Simulation summary

Within WC, Hf4CO (P2/m) is found to have a cell volume per atom of 15.5 Å³ per atom.
InGa3P2As2 (R3m) was studied in HSE06 hybrid DFT, where its cell volume per atom equals 23.0 Å³ per atom.
Within HSE06 hybrid DFT, ZrAgPdAu (Pmmm) is found to have a cell volume per atom of 18.0 Å³ per atom.
Experimentally, KAsF6 (R-3) has a volume of 14.17 Å³/atom (291 K, diffraction). Within DFT (PBEsol), potassium hexafluoroarsenate(V) (R-3) is found to have a cell volume per atom of 14.6 Å³ per atom.
Within BLYP, AgIr7 (P4/mmm) is found to have a cell volume per atom of 15.8 Å³ per atom.
Within r2SCAN meta-GGA, MgPd2Ag3 (P6/mmm) is found to have a cell volume per atom of 18.6 Å³ per atom.
In experiments on unstrained CaMgC2O6 (R-3), the volume is 10.69 Å³/atom (diffraction). Within r2SCAN meta-GGA, dolomite CaMgC2O6 (+0.5% strain applied along the [0001] axis) is found to have a cell volume per atom of 10.7 Å³ per atom.
ordered Ba0.5Sr0.5Te (R-3m) (+1.5% strain applied along the [11-20] axis) was studied in HSE06 hybrid DFT, where its cell volume per atom equals 40.8 Å³ per atom.
In5GaP6 (P-4m2) was studied in DFT (PBEsol), where its cell volume per atom equals 24.5 Å³ per atom.
Within PET-MAD-S 1.6 (machine-learned potential), Cr6O (P-31m) is found to have a cell volume per atom of 10.8 Å³ per atom.
As measured, MoCo3 (P63/mmc) has a volume of 11.69 Å³/atom (diffraction). Within r2SCAN+rVV10, MoCo3 (Pm-3m) is found to have a cell volume per atom of 11.2 Å³ per atom.
LaTiPt2Zn (I-4m2) was studied in DFT-LDA, where its cell volume per atom equals 18.8 Å³ per atom.
Within EAM (force field), Ti4TaCo3 (P4/mmm) (+0.8% strain applied along the [110] axis) is found to have a cell volume per atom of 15.2 Å³ per atom.
Within DFT (PBEsol), In2GaP3 (I-4m2) (under biaxial strain of -2.25% in the (001) plane) is found to have a cell volume per atom of 23.0 Å³ per atom.
Ti2NbZn (I4/mmm) was studied in r2SCAN+SOC, where its cell volume per atom equals 16.4 Å³ per atom.
Within r2SCAN meta-GGA, TiCu2Ga (F-43m) is found to have a cell volume per atom of 13.4 Å³ per atom.